PdBi (P2₁/c, no. 14) by r2SCAN meta-GGA -> E_form -0.2 eV per atom
ordered K₀.₅Na₀.₅MnO₂ (C2/m, no. 12) by r2SCAN+rVV10 -> E_form -2.1 eV per atom
ErPdSi (Imm2, no. 44) by DFT (PBE) -> E_form -1.0 eV per atom
Mn₄CoB₂P (I4/mcm, no. 140) by r2SCAN meta-GGA -> E_form -0.5 eV per atom
Ba13Ni2In4 (C2) by r2SCAN meta-GGA -> E_form -0.2 eV per atom
Y₄Ag₄O₉ (Cm, no. 8) by r2SCAN meta-GGA -> E_form -2.3 eV per atom
NaCrSi2O6 (C2/c) by r2SCAN+U -> E_form -2.8 eV per atom
RbNaSe (P4/nmm, no. 129) by r2SCAN+rVV10 -> E_form -1.3 eV per atom
Tl₂BaHgF₆ (R-3, no. 148) by DFT (PBEsol) -> E_form -2.2 eV per atom
CrPSe₃ (R-3, no. 148) by r2SCAN+rVV10 -> E_form -0.4 eV per atom
Rb₂PtS₅ (P2₁/m, no. 11) by r2SCAN+rVV10 -> E_form -0.7 eV per atom
RuP4H4 (C2221) by r2SCAN meta-GGA -> E_form -0.3 eV per atom
Cs₂SnF₆ (P-62m, no. 189) by HSEsol -> E_form -2.6 eV per atom
Li₂MgSn (F-43m, no. 216) by r2SCAN+rVV10 -> E_form -0.4 eV per atom
tyrrellite (CuCo₂Se₄) by r2SCAN+rVV10 -> E_form -0.4 eV per atom
Ta₂VB₄C (R-3m, no. 166) by r2SCAN meta-GGA -> E_form -0.7 eV per atom
TcMnBe2 (P4/nmm) by DFT (PBE) -> E_form 0.0 eV per atom
Sc₃ZnC₄ (Immm, no. 71) by r2SCAN meta-GGA -> E_form -0.5 eV per atom
portlandite (Ca(OH)₂) by r2SCAN+rVV10 -> E_form -2.1 eV per atom [experimental value: formation enthalpy = -986.1 kJ/mol (298.15 K, assessed experimental reference value)]
MnV4N5 (Cmcm) by r2SCAN meta-GGA -> E_form -1.2 eV per atom
HfZr2 (P-62m) by r2SCAN meta-GGA -> E_form 0.0 eV per atom
CeB₂C₂ (I4/mcm, no. 140) by r2SCAN meta-GGA -> E_form -0.5 eV per atom
ZnNiAl₄O₈ (F-43m, no. 216) by r2SCAN+U -> E_form -2.9 eV per atom
C20Sb3O2F5 (P1) by r2SCAN+rVV10 -> E_form -0.7 eV per atom
Mn₂Pd (I4/mmm, no. 139) by r2SCAN meta-GGA -> E_form -0.3 eV per atom
K₃InP₂ (Ibam, no. 72) by r2SCAN meta-GGA -> E_form -0.5 eV per atom
Fe(OH)₃ (R3c, no. 161) by r2SCAN+U -> E_form -1.3 eV per atom [experimental value: Fe(OH)3 (phase not stated): formation enthalpy = -823 kJ/mol (298 K, precipitate)]
CaMgBe₂Se₄ (I-4, no. 82) by HSE06 hybrid DFT -> E_form -1.2 eV per atom
OH2I2 (Cm) by r2SCAN+D4 -> E_form -0.5 eV per atom
La₂Ti₂O₅Te₂ (I4/mmm, no. 139) by r2SCAN meta-GGA -> E_form -2.9 eV per atom
PdSn₂ (Fm-3m, no. 225) by r2SCAN meta-GGA -> E_form -0.3 eV per atom [experimental value: PdSn2 (I41/acd): formation enthalpy = -150 kJ/mol (at 300 K, by direct drop calorimetry)]
ZnFeTiO₄ (Imma, no. 74) by r2SCAN+U -> E_form -2.3 eV per atom